Computed values

HISS+SOC gives the (11-20) surface of In3GaAs4 (P3m1, trigonal) (6.3 Å thin film) a computed band gap of 1.7 eV. In experiments on bulk In3GaAs4 (alloy, F-43m), the band gap is 0.57 eV (13 K, photoluminescence).